We ran r2SCAN on ordered Ta1.5Nb0.5Se5 [Pmm2] and found that its density of states within about 0.4 eV of the Fermi energy is 0.389 states/eV per atom. When Cs2CuBiF6 [Fm-3m] is calculated with WC, the reciprocal of the direction-averaged inverse hole effective mass is 1.221 m0. We ran PBEsol on In4P2AsSb [P-4m2] (biaxial ε∥ = -1.5%, (001) plane) and found that its atomic volume is 27.9 Å3/atom. When ordered Ga0.75Al0.25P [P-4m2] is calculated with PBEsol, the computed smallest direct gap is 1.490 eV. When boron nitride [F-43m] is calculated with PBE0@PBE, the computed band gap Eg is 6.49 eV. When it is measured, the band gap is 6.36 eV (cubic, indirect). When wurtzite aluminum phosphide [P63mc] (at 3 gigapascals) is calculated with PBEsol (remark: without LO-TO splitting), the highest Γ-point phonon frequency is 450 cm-1. When cobalt tetraphosphide [Immm] (at 12 gigapascals) is calculated with PBEsol, the density of states within about 0.2 eV of the Fermi energy is 0.481 states/eV per atom. When Ba10N5ClBr4 [R-3m] (uniaxial strain ε = +2.25% along [11-20]) is calculated with optB88-vdW, the computed band gap Eg is 1.12 eV. When ordered Ba0.75Sr0.25Te [Pm-3m] (uniaxial strain ε = -1% along [110]) is calculated with LDA, the me* is 0.29 m0. We ran SevenNet-l3i5 (machine-learned potential) on Co5Ni3Ge4 [Pmm2] (remark: doubtful: it relaxed to a cell whose proportions differ from the given one's by over 8%) and found that its atomic volume is 11.8 Å3/atom. We ran PBE on Cr3P [I-4] (biaxial ε∥ = +1.5%, (001) plane) (remark: doubtful: the average over energy may be far from the value at the Fermi level itself, and can even change the other way) and found that its density of states within about 0.4 eV of the Fermi energy is 1.009 states/eV per atom. When MgZnO2 [P3m1] (+3% biaxial strain in the (0001) plane, other dimensions held) is calculated with rigid-ion Morse (force field), the energy relative to the unstrained structure is 19.39 meV/atom and the average of the two in-plane principal stresses (tension taken as positive) is 8.133 GPa. When Cd4Hg4Te7Se [P3m1] (biaxial ε∥ = +0.8%, (10-10) plane) is calculated with PBEsol, the energy relative to the unstrained structure is 0.649 meV/atom and the average of the two in-plane principal stresses (tension taken as positive) is 0.456 GPa. We ran PET-OMat-S (machine-learned potential) on WAg [Pm-3m] and found that its ΔE relative to Cmmm is 526.3 meV/atom. We ran PBEsol+D3 on Lu6ZnInC2 [P4/mmm] (shear strain of +2.25% between the [001] and [110] directions) and found that its density of states within about 0.2 eV of the Fermi energy is 0.700 states/eV per atom. When a sheet of SnHfS2Se2 is calculated with LDA, the workfunction is 6.27 eV. We ran LDA on Al2PSb [R3m] (-0.5% biaxial strain in the (0001) plane) and found that its lowest zone-center optical phonon frequency (negative if imaginary) is 74.20 cm-1. We ran r2SCAN on ordered Cd0.5Zn0.5O [Pmn21] (remark: doubtful: it includes the strain energy of another functional's geometry) and found that its E_form is -1.40 eV atom⁻¹. When nickel monosilicide [P63/mmc] is calculated with PBE, the mass per unit volume is 5.602 g cm⁻³, the average nearest-neighbor distance ⟨dNN⟩ is 2.358 Å, the lattice parameter along the a axis is 3.514 Å, the c lattice constant is 4.811 Å and the shortest distance between nickel and a neighbouring atom is 2.358 Å. Experiment gives NiSi (B31 (MnP type), Pnma) a density of 5.86 g/cm³. When B4N3P [Imm2] is calculated with PET-OMat-S+D3(BJ) (machine-learned potential) (remark: without LO-TO splitting), the highest Γ-point phonon frequency is 1490 cm-1. When TiCo2Al [P4/mmm] (-1% biaxial strain in the (001) plane) is calculated with SevenNet-l3i5 (machine-learned potential), the atomic volume is 12.4 Å3/atom. We ran PBE on an isolated sheet of ordered In0.5Ga0.5Se and found that its computed band gap Eg is 1.47 eV. We ran PET-OMAD-S (machine-learned potential) on ZrTi5N6 [C2/m] (+0.5% uniaxial strain along [100]) and found that its energy relative to the unstrained structure is 0.243 meV/atom and its stress along the uniaxial loading direction (positive for tension) is 1.597 GPa. When ScBiO2Te [I4mm] (biaxial ε∥ = -3%, (110) plane) is calculated with r2SCAN0, the computed band gap Eg is 2.29 eV. We ran HSE06@PBE on ordered Ge1.5Si1.5N4 [P-6] (biaxial ε∥ = -1%, (0001) plane) and found that its computed smallest direct gap is 4.933 eV. When WMoSe2Te2 [P-6m2] (+1% biaxial strain in (0001), no Poisson relaxation) is calculated with LDA, the computed band gap Eg is 0.57 eV. When Zr2Nb3C2N3 [R3m] (biaxial ε∥ = -1%, (11-20) plane) is calculated with r2SCAN, the atomic volume is 11.4 Å3/atom. When Co3Au5 [P4mm] is calculated with PET-OMat-S (machine-learned potential), the bulk elastic modulus is 142 GPa. When ordered InSe0.5S0.5 [P-6m2] is calculated with PBE+D4, the me* is 0.10 m0. We ran r2SCAN on FeCo7 [Pmm2] and found that its density of states within about 0.2 eV of the Fermi energy is 0.905 states/eV per atom, its DOS spin polarization near EF is -71.34 % and its highest spin moment of any atom is 2.832 μB. When dicalcium nitride [R-3m] (cell parameters taken from Sr2N) is calculated with PBEsol, the density of states within about 0.2 eV of the Fermi energy is 0.309 states/eV per atom, the average vF is 4.675 10⁵ m/s, the ħω_p (directional average) is 2.501 eV, the in-plane Drude plasma frequency is 3.019 eV, the c-axis Drude plasma frequency is 0.732 eV and the direction-averaged resistivity scaling figure of merit (ρ0λ) is 37.13 10⁻¹⁶ Ω m². When unstrained Ca2N (R-3m) is measured, the plasma energy is 2.78 eV (Drude-Lorentz fit to reflectivity). We ran GFN1-xTB (tight binding) on Co4NiSi10 [I4/m] (-0.75% biaxial strain in the (001) plane) and found that its atomic volume is 13.8 Å3/atom.